First-principles data

Formula & Symmetry & System & Theory & Volume [Å^3/atom] & experiment \\
\hline
β-silver bismuth diselenide & - & - & DFT-r2SCAN & 24.9 & volume 24.77 Å³/atom (diffraction) \\
tetragonal niobium tetratelluride (NbTe4) & P4/ncc & - & r²SCAN+rVV10 & 29.7 & NbTe4 (P4/mcc): volume 27.67 Å³/atom (diffraction) \\
BeSe0.108Te0.892 & F-43m & chemically disordered alloy & DFT-r2SCAN & 22.0 & - \\
rhombohedral Ca3CoIrO6 & R-3c & - & DFT-r2SCAN & 11.9 & - \\